First-principles data

DFT-r2SCAN gives Tl2HgS4 (I-42m) a volume per atom of 26.9 Å3/atom. G0W0@r²SCAN predicts that Nd2ScInO6 (P31m) (gap: G0W0) (remark: 4f levels left out) has a minimum vertical gap from one-shot GW before the excitonic correction of 4.73 eV. DFT-HSE06 gives CuAlSi2As4 (P-42c) a lattice thermal conductivity along the most conductive direction at room temperature from the Boltzmann transport equation with HSE06 of 28.02 W/m·K. r²SCAN+D4 predicts that the (11-1) surface of BiScTe3 (C2/c) has a γ_surf of 0.29 J/m^2. anisotropic Eliashberg theory in PBEsol gives the lithium rhodium nitride Li5RhN4 (P4/m, no. 83) a Tc (aniso. Eliashberg) of 4.6 K. DFT-r2SCAN gives the copper zinc gallium sulfide CuZn2GaS4 (I-42m, no. 121) a volume per atom of 19.1 Å3/atom. In the lab, CuZn2GaS4 (I-42m) shows a volume of 19.03 Å³/atom (299 K, diffraction). time-dependent r²SCAN gives the molybdenum ruthenium iridium boride MoRuIrB6 (Ama2, no. 40) a TDDFT principal electron energy-loss peak position of 26.5 eV. DFT-r2SCAN predicts that LiCuO (I4/mmm) has an E_f of -1.29 eV atom⁻¹. In experiments on it, the formation enthalpy is -391.1 kJ/mol, or -1.351 eV/atom (powder, 298 K, HCl solution calorimetry at room temperature). r²SCAN+rVV10 predicts that Na2Cu3Se3 (Cmcm) has a difference in reflectivity between polarization directions at a wavelength of 633 nm of 12 points. DFT-r2SCAN gives the cadmium scandium oxide CdSc2O4 (Fd-3m, no. 227) an E_f of -3.12 eV atom⁻¹. DFT-r2SCAN predicts that Zn5Ga12O2N14 (Imm2, no. 44) has a G of 33.1 GPa and an elastic modulus (E) of 89.8 GPa. DFT-r2SCAN gives the scandium hafnium telluride ScHfTe3 (R-3, no. 148) a bulk modulus B0 of 44 GPa. DFT-r2SCAN predicts that HfSiOTe3 (Cmmm, no. 65) has an E_f of -1.11 eV atom⁻¹. strained cells' levels (r²SCAN, without spin-orbit coupling) predicts that NaAgIn2Se4 (R-3m) (temperature: 600, bands: hse06, carriers: holes, doping: 19) has a deformation potential E_def of the valence band of 1.5 eV. DFT-r2SCAN predicts that a (110)-oriented surface of AuCu3-type YSn3 has a work function Φ of 3.69 eV. r²SCAN+rVV10 predicts that the (20-1) surface of Ag2HgSnTe2Se2 (C2) (remark: perhaps lowered by a distortion) has a γ_surf of 0.37 J/m^2.